DFT results

Cd4P2I3 in Pbca; AM05; formation energy per atom -0.3 eV atom⁻¹
Ca3 Fe2 O12 Si3 in Ia-3d, No. 230; LAK; formation energy per atom -2.9 eV atom⁻¹ [measured: formation enthalpy = -5763.3 kJ/mol (andradite, 298 K, calorimetry and phase equilibria)]
xenotime-type LuPO4; SCAN; formation energy per atom -3.3 eV atom⁻¹ [measured: formation enthalpy = -1956 kJ/mol, or -3.378 eV/atom (powder, 298.15 K, oxide-melt solution calorimetry)]
Ca2 Fe2 O5 in Pnma, No. 62; PBE+U; formation energy per atom -2.4 eV atom⁻¹ [measured: formation enthalpy = -2124.2 kJ/mol, or -2.4462 eV/atom (298 K)]
calcite-type FeBO3 in R-3c; BEEF-vdW; formation energy per atom -1.8 eV atom⁻¹
rhombohedral V2O3; r2SCAN+U; formation energy per atom -2.5 eV atom⁻¹ [measured: formation enthalpy = -1219 kJ/mol (298 K, Kubaschewski thermochemical tables)]
Bi1 O12 P3 Pb3 in Cc, No. 9; r²SCAN; formation energy per atom -2.1 eV atom⁻¹
cubic perovskite KNiF3; r²SCAN; formation energy per atom -2.7 eV atom⁻¹
Pd2 Sn1 Zr1 in Fm-3m, No. 225; SCAN; formation energy per atom -0.8 eV atom⁻¹
α-NaVO3 in C2/c; r²SCAN; formation energy per atom -2.5 eV atom⁻¹ [measured: formation enthalpy = -1150 kJ/mol]
tetragonal AgInS2; PBE0; formation energy per atom -0.6 eV atom⁻¹
cubic CaTiO3 in Pm-3m, No. 221; GGA-PBEsol; formation energy per atom -3.2 eV atom⁻¹ [measured: CaTiO3 (Pnma): formation enthalpy = -1661 kJ/mol (298 K, Kubaschewski's thermochemical tables)]
orthorhombic As2O5; HSE06+D3; formation energy per atom -1.2 eV atom⁻¹ [measured: formation enthalpy = -927.04 kJ/mol (298 K)]
DyVO4 in I41/amd; GGA-PBE; formation energy per atom -3.0 eV atom⁻¹
Cl4 Cu1 Rb2 in Cmce, No. 64; rev-vdW-DF2; formation energy per atom -1.5 eV atom⁻¹
Hf2InC MAX phase in P63/mmc, No. 194; revPBE; formation energy per atom -0.7 eV atom⁻¹
FeB-type YPt; BLYP; formation energy per atom -1.5 eV atom⁻¹ [measured: formation enthalpy = -208 kJ/mol (powder, direct synthesis calorimetry at 1473 K)]
Fe1 Rh2 Sn1 in I4/mmm, No. 139; B3LYP; formation energy per atom -0.5 eV atom⁻¹
Mo1 Na2 O4 in Fd-3m, No. 227; HSEsol; formation energy per atom -2.1 eV atom⁻¹ [measured: formation enthalpy = -1468.1 kJ/mol, or -2.1737 eV/atom (298 K)]
sulvanite Cu3VS4 in P-43m, No. 215; GGA-PBEsol; formation energy per atom -0.6 eV atom⁻¹
K2NiF4-type Sr2TiO4; SCAN; formation energy per atom -3.4 eV atom⁻¹ [measured: formation enthalpy = -2287.8 kJ/mol (tetragonal, 298 K)]
Bi12 O20 Ti1 in I23, No. 197; r²SCAN; formation energy per atom -1.5 eV atom⁻¹
Ge3 V5 in I4/mcm, No. 140; SCAN; formation energy per atom -0.5 eV atom⁻¹ [measured: formation enthalpy = -331.8 kJ/mol (tetragonal, 298 K)]
zinc-blende InSb in F-43m; SCAN; formation energy per atom -0.2 eV atom⁻¹ [measured: formation enthalpy = -30.5 kJ/mol]
AlB2-type TiB2 in P6/mmm; revPBE+D3; formation energy per atom -1.2 eV atom⁻¹ [measured: formation enthalpy = -1.13 eV/atom (298 K, calorimetry)]
H2 O7 Ti3 in C2/m, No. 12; vdW-DF2; formation energy per atom -2.7 eV atom⁻¹
C2 Ce1 Ni1 in Amm2, No. 38; r²SCAN; formation energy per atom -0.3 eV atom⁻¹
alpha-MgH2 in P42/mnm, No. 136; BLYP; formation energy per atom -0.3 eV atom⁻¹ [measured: formation enthalpy = -75.3 kJ/mol (298.15 K)]
Au2 K2 S4 Sn1 in P-1, No. 2; RPBE; formation energy per atom -0.7 eV atom⁻¹
L12-ordered Fe3Pt; r2SCAN+rVV10, corrected for spin-orbit coupling; formation energy per atom -0.1 eV atom⁻¹
pyrochlore Cd2Re2O7; optB86b-vdW; formation energy per atom -1.5 eV atom⁻¹
rock-salt AgF; r2SCANh; formation energy per atom -1.2 eV atom⁻¹ [measured: formation enthalpy = -205 kJ/mol (at 298 K, from a thermochemical table)]